Calculated properties

formula & symmetry & system & functional & remark & result & lab value \\
\hline
NiO (nickel oxide) & Fm$\bar{3}$m, No. 225 & -2% equibiaxial strain in (001) & DFT-PBEsol & not the ground state & mass density 7.243 g cm⁻³; average nearest-neighbor distance ⟨d$_{NN}$⟩ 2.014 angstrom; shortest Ni nearest-neighbour distance 2.014 angstrom; longest center-to-vertex distance in the Ni coordination polyhedron 2.110 angstrom; out-of-plane strain ε$_{⊥}$ for the (001) orientation 2.687 % & unstrained NiO (NaCl type, Fm-3m): density 6793 kg/m³ \\
Ga$_{7}$P$_{6}$As & Imm2, No. 44 & +2% strain applied along the [100] axis & DFT-PBE & - & hole effective mass (harmonic mean over directions) 0.174 m0; energy difference ΔE with respect to the unstrained lattice 3.139 meV atom⁻¹; longitudinal stress in uniaxial tension (+) or compression (−) 2.424 GPa & - \\
ordered AlP$_{0.5}$As$_{0.5}$ & R3m, No. 160 & -3% equibiaxial strain in (0001) & DFT-PBEsol & - & ε$_{s}$ 10.8 & - \\
ordered Cd$_{0.75}$Zn$_{0.25}$Cl$_{2}$ & - & sheet & HSE06@PBE & - & calculated E$_{g}$ 5.64 eV & - \\
AlSbO$_{4}$ (aluminum antimonate) & P3$_{1}$21, No. 152 & +1.5% equibiaxial strain in (0001) & DFT-PBE & - & unit cell dimension a 5.414 angstrom; c 11.94 angstrom; mass density 3.496 g cm⁻³; average nearest-neighbor distance ⟨d$_{NN}$⟩ 1.792 angstrom; shortest Sb nearest-neighbour distance 1.886 angstrom; longest center-to-vertex distance in the Sb coordination polyhedron 1.893 angstrom & - \\
Co$_{5}$CrO$_{8}$ & R$\bar{3}$m, No. 166 & - & PBE+U & - & unit cell dimension a 5.799 angstrom; c 14.30 angstrom & - \\
Ca$_{4}$HfN$_{4}$ & P$\bar{1}$, No. 2 & -1% equibiaxial strain in (100) & DFT-r2SCAN & - & longest center-to-vertex distance in the N coordination polyhedron 2.083 angstrom; out-of-plane strain ε$_{⊥}$ for the (100) orientation 0.885 % & - \\
Ba$_{2}$ZrSnO$_{6}$ & P4/mmm, No. 123 & - & DFT-PBEsol & - & mass density 6.735 g cm⁻³; average nearest-neighbor distance ⟨d$_{NN}$⟩ 2.242 angstrom; unit cell dimension a 5.857 angstrom; c 4.172 angstrom; average Ba-site bond length (5 nearest neighbors) 2.931 angstrom & - \\
MgCuPI & P4/mmm & - & PET-OMat-S (machine-learned potential) & doubtful: the cell is unstable against strain in DFT & elastic stiffness coefficient c$_{44}$ 22.24 GPa; Hill-averaged Poisson ratio 0.393 & - \\
Ba$_{2}$TiSnO$_{6}$ & Fm$\bar{3}$m, No. 225 & at 3 GPa & r2SCAN+rVV10 & - & mean atomic volume 13.1 Å³ per atom & - \\
Cs$_{2}$VPbBr$_{6}$ & Fm$\bar{3}$m, No. 225 & - & DFT-PBEsol & - & B$_{0}$ 28 GPa & - \\
ordered Ge$_{0.5}$Si$_{0.5}$O$_{2}$ & P2, No. 3 & -1.5% strain along the [001] axis, no transverse cell relaxation & DFT-r2SCAN & - & lowest ω$_{opt}$(Γ) (< 0 if imaginary) 66.23 1/cm; average ε$_{∞}$ 2.659; directionally averaged long-wavelength refractive index 1.631 & - \\
ordered In$_{0.25}$Ga$_{0.75}$P$_{0.25}$As$_{0.75}$ & Pm, No. 6 & -2.25% strain applied along the [010] axis & PBE0@PBE & - & calculated E$_{g}$ 1.55 eV & - \\
ordered Ga$_{0.375}$Al$_{0.625}$As & P3m1, No. 156 & +2.4% equibiaxial strain in (11$\bar{2}$0) & PET-MAD-S 1.6 (machine-learned potential) & - & mean atomic volume 23.7 Å³ per atom & - \\
Ti3W4 & Fmmm & +0.8% uniaxial strain along [001] & EAM (force field) & - & energy difference ΔE with respect to the unstrained lattice 0.863 meV atom⁻¹; longitudinal stress in uniaxial tension (+) or compression (−) 2.050 GPa & - \\
SnPtSe$_{4}$ & - & sheet & DFT-r2SCAN & - & CBM depth below vacuum 4.68 eV & - \\
SnP (tin monophosphide) & P$\bar{6}$m2, No. 187 & - & PBE+D3 & doubtful: it includes the strain energy of another functional's geometry & ΔE relative to I4mm 162.5 meV atom⁻¹ & - \\
Ag$_{2}$PtO$_{2}$ & R$\bar{3}$m, No. 166 & - & RPBE & - & mean density of states in a window of roughly ±0.2 eV centred on E$_{F}$ 0.265 states/eV per atom & - \\
ordered MoS$_{0.25}$Se$_{1.75}$ & Pm, No. 6 & - & GFN1-xTB (tight binding) & doubtful: it relaxed to a cell whose proportions differ from the given one's by over 8% & m$_{e}$* 1.01 m0 & - \\
TiSnSe$_{4}$ & - & sheet, strained -1.5% along both in-plane axes & DFT-PBEsol & - & calculated E$_{g}$ 0.00 eV & - \\
NaMgLaMoO6 & F-43m & - & DFT (LDA) & - & m$_{e}$* 0.97 m0 & - \\
Au$_{8}$S & Immm, No. 71 & - & rev-vdW-DF2 & doubtful: it includes the strain energy of another functional's geometry & ΔE$_{f}$ 0.26 eV atom⁻¹ & - \\
B$_{6}$N$_{5}$P & R32, No. 155 & - & GFN1-xTB (tight binding) & without LO-TO splitting & highest phonon wavenumber at q = 0 (without LO–TO splitting) 1376 1/cm & - \\
β-silicon carbide & - & - & PET-MAD-S 1.6 (machine-learned potential) & without LO-TO splitting & highest phonon wavenumber at q = 0 (without LO–TO splitting) 756 1/cm & highest zone-centre phonon 797.5 cm⁻¹ (3C (zinc blende), 292 K, FTIR reflectance) \\